DFT results

With PBEsol, we obtain for CuTlF4 (space group Cmmm) (at 1 GPa) a lattice parameter along the a axis of 7.052 Å, a lattice parameter b of 7.165 Å, a c lattice constant of 3.357 Å, a density ρ of 6.734 g cm⁻³, a mean nearest-neighbour distance of 2.075 Å and a ⟨dNN⟩ (Tl site, 6-fold coordination) of 2.289 Å.

With rev-vdW-DF2, we obtain for ordered GeS0.25Se0.75 (space group Pm) (-2.4% (001) biaxial strain) a lattice parameter along the a axis of 4.284 Å, a lattice parameter b of 3.746 Å, a c lattice constant of 10.99 Å, a density ρ of 5.266 g cm⁻³, a mean nearest-neighbour distance of 2.527 Å and a shortest center-to-vertex distance in the Ge coordination polyhedron of 2.444 Å.

Calculations on Ru2CaSrO6 (space group Imm2) (under uniaxial strain of -1% in the [100] direction) with PBEsol yield a lattice parameter along the a axis of 5.405 Å, a lattice parameter b of 7.707 Å, a c lattice constant of 5.558 Å, a density ρ of 6.108 g cm⁻³, a mean nearest-neighbour distance of 2.051 Å and a shortest center-to-vertex distance in the O coordination polyhedron of 1.969 Å.

Calculations on ScTaO4 (space group Pc) with PBEsol yield a lattice parameter along the a axis of 5.011 Å, a lattice parameter b of 5.074 Å, a c lattice constant of 5.141 Å, a density ρ of 7.464 g cm⁻³, a mean nearest-neighbour distance of 1.998 Å and a cell angle beta (conventional cell) of 99.28 deg.

With PBE+D3(BJ), we obtain for ZnSn2CaO4 (space group I4mm) (+2% (001) biaxial strain) a lattice parameter along the a axis of 5.669 Å, a c lattice constant of 8.835 Å, a density ρ of 4.759 g cm⁻³, a mean nearest-neighbour distance of 2.106 Å, a shortest center-to-vertex distance in the Zn coordination polyhedron of 2.015 Å and a longest center-to-vertex distance in the Zn coordination polyhedron of 2.015 Å.

As measured, WS2 (R3m) has a = 3.16, c = 18.45 Å (3R) and a density of 7.73 g/cm³ (3R). Calculations on 3R-tungsten disulfide with PBE+D3(BJ) yield a lattice parameter along the a axis of 3.157 Å, a c lattice constant of 18.11 Å, a density ρ of 7.904 g cm⁻³, a mean nearest-neighbour distance of 2.407 Å, a shortest center-to-vertex distance in the S coordination polyhedron of 2.407 Å and a longest center-to-vertex distance in the S coordination polyhedron of 2.408 Å.

Calculations on Ga4TiLa (space group P6/mmm) with PBEsol (remark: doubtful) yield a lattice parameter along the a axis of 4.364 Å.

Calculations on AgAl (space group R-3m) with PBE yield a lattice parameter along the a axis of 2.966 Å, a c lattice constant of 13.36 Å, a density ρ of 6.599 g cm⁻³, a mean nearest-neighbour distance of 2.809 Å, a shortest center-to-vertex distance in the Ag coordination polyhedron of 2.809 Å and a longest center-to-vertex distance in the Ag coordination polyhedron of 2.966 Å.

As measured, Rb2SnCl6 (Fm-3m) has a = 10.12 Å (K2PtCl6 type (J11)). Calculations on vacancy-ordered double perovskite rubidium hexachlorostannate with PBEsol yield a lattice parameter along the a axis of 10.09 Å, a density ρ of 3.249 g cm⁻³ and a mean nearest-neighbour distance of 2.694 Å.

With PBE, we obtain for Rh2Ir (space group P-3m1) (-1.6% (0001) biaxial strain) a lattice parameter along the a axis of 2.675 Å, a c lattice constant of 6.729 Å, a density ρ of 15.84 g cm⁻³, a mean nearest-neighbour distance of 2.675 Å, a shortest center-to-vertex distance in the Ir coordination polyhedron of 2.675 Å and a longest center-to-vertex distance in the Ir coordination polyhedron of 2.718 Å.

When MnFeAs (P4/nmm) is measured, a = 3.743, c = 5.995 Å (diffraction). Calculations on MnFeAs (space group P4/nmm) with PBE yield a lattice parameter along the a axis of 3.726 Å, a c lattice constant of 5.833 Å, a density ρ of 7.618 g cm⁻³ and a mean nearest-neighbour distance of 2.400 Å.

With PBE, we obtain for Co3RuSi8 (space group R-3m) a lattice parameter along the a axis of 3.788 Å, a c lattice constant of 38.79 Å, a density ρ of 5.193 g cm⁻³, a mean nearest-neighbour distance of 2.313 Å, a shortest center-to-vertex distance in the Si coordination polyhedron of 2.262 Å and a longest center-to-vertex distance in the Si coordination polyhedron of 2.712 Å.